First-principles data

crystal, symmetry, system, observed, theory, calculated smallest direct gap [eV]
InGaS3, Cc, "(010) face, 10.0-Å-thick slab", bulk InGaS3 (P61): band gap = 2.73 eV (imaging spectroscopic ellipsometry), HSE06@PBE, 1.462
α-MoO3, Pnma, -, "MoO3 (orthorhombic alpha-MoO3, Pnma): smallest direct gap = 3.2 eV (nanostructure, diffuse reflectance spectroscopy)", r2SCAN+rVV10, 2.972